Calculated properties

Compound & Symmetry & System & Theory & Calculated band gap [eV] & measured \\
\hline
ZrB12 & Fm-3m & (001) surface, 11.1 Å film & LDA & 0.00 & bulk ZrB12 (Fm-3m): band gap = 0 eV (a metal, no gap) \\
ordered GeS0.5Te0.5 & R3m & - & HSE06@PBE & 0.56 & - \\
GaS & R-3m & sheet, 3 layers & PBE+D4 & 1.78 & GaS (3-layer polytype, R-3m): band gap = 2.55 eV (film, room-temperature photoluminescence) \\
AgInCuSn & Pmn2_1 & - & r²SCAN+rVV10 & 0.00 & - \\
ordered Sn0.2Si0.8C & I-4m2 & - & PW91 & 1.16 & - \\
3R-MoS2 & - & sheet, 1-layer slab & r²SCAN+rVV10 & 1.90 & - \\
ordered Rb0.5K0.5NbO3 & P4/mmm & - & PBE0 & 3.44 & - \\
HfTaSe4 & P2/m & - & PBEsol & 0.00 & - \\